First-principles data

[DFT (PBEsol)] monoclinic Y6Se5 (C2/m): V/N = 24 Å³/atom
[r2SCAN+rVV10] Hg3(BO3)2 (R-3c): V/N = 13 Å³/atom; vs measured: volume = 13.55 Å³/atom (293 K, diffraction)
[r2SCAN+rVV10] orthorhombic Tl2SiP2 (Ibam): V/N = 25 Å³/atom
[hybrid DFT (HSE06)] 2H-CuAlO2 (P63/mmc): V/N = 10 Å³/atom; vs measured: volume = 9.99 Å³/atom (diffraction)
[DFT (r2SCAN)] kuramite Cu3SnS4: V/N = 19 Å³/atom
[DFT (r2SCAN)] Sr2PbMoO6 (Cmc21): V/N = 19 Å³/atom
[r2SCAN+rVV10] BaHg2In6 (P4/mmm): V/N = 27 Å³/atom
[DFT (r2SCAN)] trigonal Ba2Cd3P (P-3m1): V/N = 34 Å³/atom